* trigonal S2 Se2 V1 W1 (P3m1), arsenic at the sulfur position (next to 3 W), x_As = 12.5%: PBE+D3(BJ) density of states within about 0.4 eV of the Fermi level 0.428 states/eV per atom, spin polarisation near the Fermi level -18.94 %, net spin moment of the cell 3.024 μB, largest spin moment on one atom 0.648 μB
* bcc iron(001) slab (Im-3m), 4.2-Å-thick slab: GGA-PBEsol mean distance to the nearest neighbour 2.408 Å, distance between the film's outermost nuclei 2.766 Å, shortest distance between two atoms 2.408 Å
* KLi4NbO5 (P-1): GGA-PBEsol lattice constant a 5.758 Å, lattice constant b 5.886 Å, lattice constant c 8.184 Å [lab value: a = 8.169, b = 5.922, c = 5.897 Å (single crystal, X-ray diffraction, on the paper's own axes)]
* CuO (P42/mmc), (101) surface, 7.6 Å film: SevenNet-0 (machine-learned potential) surface energy 0.6 J/m²
* indium nitride(10-10) slab, 6.2-Å-thick slab: GGA-PBEsol electron affinity 4.5 eV [lab value: InN (P63mc): electron affinity = 5.8 eV]
* CsCl-type MgPd(110) slab, 6.8-Å-thick slab: GGA-PBE mean distance to the nearest neighbour 2.709 Å, distance between the film's outermost nuclei 4.641 Å, shortest distance between two atoms 2.655 Å
* trigonal Cd2 Hg1 S2 Te1(11-20) slab (P3m1), 8.6-Å-thick slab: Stillinger-Weber (force field) surface energy 0.6 J/m²
* ordered Cd0.5Hg0.5Te, (11-20) thin film, parent-cubic {110} orientation, with a thickness of about 7 Å: GGA-PBE ionization potential 5.1 eV
* Ba2AlSb, (010) film, about 10 Å thick (on the ordered crystal's own axes): GGA-PBEsol work function 2.8 eV
* tetragonal Ir1 Na4 O4(001) slab (I4/m), 4.7-Å-thick slab: GGA-PBE (remark: doubtful: it includes the strain energy of another functional's geometry) surface energy 0.4 J/m²
* Au4BrCl3 (Imm2): PBE+D3(BJ) volume 25 Å³ per atom
* ScInN2 (R-3m), (10-10) surface, 3.8 Å film: GGA-PBE ionization potential 4.2 eV
* cubic ordered Sn0.25Si0.75C (P-43m), neutral tin interstitial, supercell size: 32 atoms: SCAN (remark: doubtful: the moment doesn't fit the electron count, so bands are partly filled on this k-mesh) net spin moment of the cell 0.505 μB, largest spin moment on one atom 0.039 μB
* trigonal Ga1 In1 Se1 Te1 (P3m1), bismuth at the selenium position (next to 3 In), 1 out of 8: MACE-MPA-0+D3(BJ) (machine-learned potential) substitution energy 1.6 eV
* rhombohedral Sb2 Ti3 W3 (R32), neutral titanium antisite on the antimony site, supercell size: 32 atoms: GGA-PBEsol density of states within about 0.4 eV of the Fermi level 0.683 states/eV per atom
* cubic Li3 Te3 Tl1 (Pm-3m): revPBE bulk modulus 23 GPa
* cubic Cl6 Cs1 Pd1 Rb1 (F-43m): GGA-PBEsol computed band gap 1.3 eV
* tetragonal K2 O6 Sb1 Ta1 (P4/mmm), nitrogen at the oxygen position (next to 2 Ta), x_N = 16.7%: GGA-PBEsol net spin moment of the cell 1 μB, largest spin moment on one atom 0.598 μB
* tetragonal Ge1 Si1 W1(100) slab (I4mm), 6.5-Å-thick slab: LDA (remark: doubtful: it includes the strain energy of another functional's geometry) surface energy 2.7 J/m²
* tetragonal ordered In0.5Ga0.5Se(110) slab (P4/mmm), 11.3-Å-thick slab: GGA-PBEsol density of states within about 0.2 eV of the Fermi level 0.400 states/eV per atom
* trigonal Al2 N1 P1(11-20) slab (P3m1), 8.7-Å-thick slab: SCAN electron affinity 3.8 eV
* wurtzite gallium phosphide (P63mc), neutral phosphorus antisite on the gallium site, 36-atom supercell at -1.5% (0001) epitaxial strain: PBE0@PBE computed widest gap near the Fermi level 1.143 eV, computed gap between filled and empty levels 1.143 eV [lab value: GaP (P63mc): band gap = 2.19 eV (nanostructure, film, 10 K, photoluminescence excitation)]
* Tl3AsSeS2 (Cm): WC formation energy -0.3 eV per atom
* orthorhombic ordered RuP0.5As0.5(010) slab (Pmc21), 12.9-Å-thick slab: GGA-PBE work function 4.2 eV
* trigonal Al5 Ga1 N5 P1 (P3m1), mercury at the aluminum position (site 2 of 5), 1 out of 15: r²SCAN (remark: doubtful: it includes the strain energy of another functional's geometry) substitution energy 4.6 eV
* MoTe2, neutral Te vacancy in a sheet, 36-atom cell: HSE (remark: doubtful) electron affinity 3.9 eV
* 1T-hafnium disulfide, nanosheet, 5-layer-thick film: PBE0@PBE ionization potential 7.1 eV
* cubic ordered InSb0.75As0.25 (P-43m), lead at the indium position, 1 out of 16: PBEsol+D3 (remark: doubtful) net spin moment of the cell 0.212 μB, largest spin moment on one atom 0.040 μB
* tetragonal In1 La2 Ni2(100) slab (P4/mbm), 11.3-Å-thick slab: PET-OMat-S (machine-learned potential) surface energy 1.0 J/m²
* orthorhombic zirconium diphosphide(010) slab (Pnma), 3.5-Å-thick slab: BLYP (remark: doubtful: it includes the strain energy of another functional's geometry) surface energy 0.6 J/m²
* monoclinic Ir1 O4 W1 (P21/c): GGA-PBEsol lattice constant a 5.569 Å, lattice constant b 4.618 Å, lattice constant c 5.605 Å, density 10.98 g/cm³, mean distance to the nearest neighbour 1.964 Å, β of the conventional cell 112.7 °
* half-Heusler TiCoSb (F-43m), (110) surface, 8.3 Å film: r²SCAN mean distance to the nearest neighbour 2.404 Å, distance between the film's outermost nuclei 6.649 Å, shortest distance between two atoms 2.251 Å